Task: estimate the DFT-r2SCAN result for Ba2GeO4 (No. 14).
Answer: V/N 17.0 Å3/atom

Q: What does r2SCAN+rVV10 give for the PdMgO3 (001) surface (No. 14)?
A: The E_vac − E_VBM is 6.03 eV.

Q: What does DFT-HSE06 give for 2H-MoSe2 (P63/mmc)?
A: The calculated smallest direct band-gap energy E_g,dir is 1.90 eV.
As measured, it has a smallest direct gap of 1.69 eV (2H, single crystal, 77 K, A exciton series limit, E perpendicular to c, exciton absorption series).

Q: What does r2SCAN+rVV10 give for AlIn3Li4Ge4 (No. 215)?
A: The calculated smallest direct band-gap energy E_g,dir is 0.52 eV.

Task: estimate the DFT-r2SCAN result for AlB2-type CrB2.
Answer: largest site-resolved magnetic moment 1.91 Bohr magnetons, J_s 0.00 T, absolute value of the spin polarization at E_F 0.00 % and energy of the lowest non-ferromagnetic order relative to the ferromagnetic state -28 meV per magnetic atom
In the lab, it shows an ordered moment of 0.5 μB (hexagonal C32 (AlB2-type), single crystal, for Cr, neutron scattering).

Task: estimate the DFT-PBEsol result for the Ga2CdO4 (11-20) surface (No. 160).
Answer: E_vac − E_VBM 6.12 eV

Task: estimate the DFT-r2SCAN result for the (10-11) surface of IrO3 (R-3c).
Answer: electron work function 6.79 eV

Q: What does HSE06+D3 give for YBO3 (No. 19)?
A: The calculated smallest direct band-gap energy E_g,dir is 7.10 eV, the crystallographic density D_x is 4.27 g/cm3 and the decomposition energy (negative if stable) is 57 meV atom⁻¹.

Task: estimate the r2SCAN+rVV10 result for Hg3Rh (No. 65).
Answer: enthalpy of formation 0.03 eV atom⁻¹

Task: estimate the DFT-HSE06 result for ZnP2N4 (No. 82).
Answer: calculated smallest direct band-gap energy E_g,dir 5.81 eV

Task: estimate the r2SCAN+U result for CuRa2O3 (No. 71).
Answer: K_0 82 GPa

Task: estimate the HSE06+D3 result for SnGaInCdP4 (No. 82).
Answer: enthalpy of formation -0.26 eV atom⁻¹